| formula | space group | case | method | remark | result | measured |
|---|---|---|---|---|---|---|
| ordered Ge0.25Si0.75 | P3m1, #156 | biaxial ε_∥ = +2.4%, (0001) plane | DFT (PBE) | - | strain normal to the (0001) plane -0.612 % | - |
| FeCoSn2 | P6/mmm, #191 | - | r2SCAN+rVV10 | - | net magnetic moment 0.83 μB per atom | - |
| zincblende ZnS | - | biaxial ε_∥ = +2.4%, (001) plane | DFT (PBEsol) | - | calculated smallest direct gap 1.891 eV | unstrained ZnS (zincblende, F-43m): band gap = 3.68 eV (300 K) |
| VWC2 | Pmm2, #25 | biaxial ε_∥ = -3%, (001) plane | r2SCAN meta-GGA | - | volume 9.5 Å³ per atom | - |
| 3R-WS2 | R3m | -0.75% biaxial strain in the (0001) plane | HSE06@PBE | - | calculated smallest direct gap 2.584 eV | unstrained WS2 (3R, R3m): smallest direct gap = 2.06 eV (77 K, A exciton transition energy, exciton binding not added) |
| CsMnI3 | P63/mmc | - | DFT-LDA | - | hole mass (harmonic mean over directions) 2.371 m_e; largest spin moment on one atom 4.167 μB | ordered moment = 3.7 μB (for Mn, at a low temperature, by neutron scattering) |
| AuGaH4 | Cmmm | - | PBE+D3(BJ) | - | volume 10.9 Å³ per atom | - |
| TaVO5 | Pm, #6 | - | HSEsol | - | calculated band gap 1.91 eV | - |
| PtCu6 | R-3m, #166 | - | MEAM (force field) | - | volume 12.5 Å³ per atom | - |
| W3MoSe8 | Pmm2 | +1.6% uniaxial strain along [100] | GFN1-xTB (tight binding) | - | hole mass (harmonic mean over directions) 0.716 m_e; energy relative to the unstrained cell 2.356 meV/atom; uniaxial stress, positive in tension 2.443 GPa | - |
| Ga2B2N3As | Pmm2, #25 | at 1 GPa | rVV10 | - | hole mass (harmonic mean over directions) 1.358 m_e | - |
| antiperovskite Sr3PbO | - | - | r2SCAN meta-GGA | doubtful: the gap is so narrow that the bands may be crossed or inverted | calculated band gap 0.10 eV | - |
| Ta2Re2SeTe7 | P3m1, #156 | at 4.5 GPa | rVV10 | - | volume 24.5 Å³ per atom | - |
| Co2Ag3Al | P2/m | - | PET-OMat-S (machine-learned potential) | - | formation energy 0.18 eV per atom | - |
| rhombohedral CrBr3 | - | - | r2SCAN+rVV10 | - | largest spin moment on one atom 3.044 μB | ordered moment = 2.83 μB (rhombohedral BiI3 type, for Cr, polarized neutron diffraction) |
| MnAlBO4 | Ccc2, #37 | - | r2SCAN meta-GGA | - | largest spin moment on one atom 4.580 μB | - |
| TiSi | F-43m | at 12 GPa | MACE-MPA-0 (machine-learned potential) | without LO-TO splitting | highest zone-center phonon frequency 408 cm⁻¹ | - |
| Al2PAs | R3m | - | PBE+D3(BJ) | doubtful: it includes the strain energy of another functional's geometry | formation energy -0.49 eV per atom | - |
| ordered HfSe1.5S0.5 | - | atomically thin sheet | DFT (PBE) | - | calculated smallest direct gap 0.555 eV | - |
| TaW2Mo3C6 | P3m1, #156 | biaxial ε_∥ = -0.75%, (0001) plane | r2SCAN meta-GGA | - | volume 10.5 Å³ per atom | - |
| SrPd2Ga2 | I4/mmm, #139 | - | r2SCAN meta-GGA | - | density 7.236 g/cm³; mean distance to the nearest neighbour 2.697 Å; lattice constant a 4.433 Å; lattice constant c 10.27 Å; mean distance from the Ga site to its 5 nearest neighbours 2.564 Å | - |
| LaYO3 | R-3c, #167 | - | HSE06 hybrid DFT | - | calculated smallest direct gap 5.800 eV | - |
| WMoSeTe2S | P3m1 | +1.5% biaxial strain in the (0001) plane | GW (G₀W₀@PBE) | doubtful | calculated band gap 0.69 eV | - |
| Pd4Se | P-421c | - | r2SCAN meta-GGA | - | density 10.56 g/cm³; mean distance to the nearest neighbour 2.471 Å; lattice constant a 5.276 Å; lattice constant c 5.701 Å; mean distance from the Se site to its 8 nearest neighbours 2.492 Å | density = 10.74 g/cm³ (pycnometry), a = 5.23, c = 5.646 Å |
| RbMg2BO3F2 | R32, #155 | - | mBJ | - | mean electron effective mass 0.70 electron masses | - |
| K2AgF4 | I4/mmm, #139 | +1.5% equibiaxial strain in (110), other strain components zero | DFT (PBEsol) | - | density of states within about 0.2 eV of the Fermi level 0.406 states/eV per atom; energy relative to the unstrained cell 1.728 meV/atom; mean in-plane stress, positive in tension 1.365 GPa | - |
| Cs4Fe3CoF12 | R-3m, #166 | - | r2SCAN meta-GGA | - | largest spin moment on one atom 3.770 μB | - |
| Ba2BiNbO6 | Amm2 | - | r2SCAN meta-GGA | - | volume 16.9 Å³ per atom | - |
| Ti3GeO8 | Cmmm, #65 | +2.4% equibiaxial strain in (010), other strain components zero | SCAN | - | calculated smallest direct gap 1.687 eV | - |
| Nb2CN | Imm2, #44 | biaxial ε_∥ = +0.5%, (001) plane | DFT (PBE) | - | lattice constant a 3.022 Å; lattice constant b 5.763 Å; lattice constant c 5.194 Å; density 7.776 g/cm³; mean distance to the nearest neighbour 2.236 Å; shortest distance from C to its first shell of neighbours 2.248 Å | - |
| CdPbPF | P-6m2, #187 | - | DFT-LDA | - | formation energy -0.64 eV per atom | - |
| PdRuOs4 | Cmme, #67 | - | DFT (PBE) | doubtful | net magnetic moment 0.24 μB per atom | - |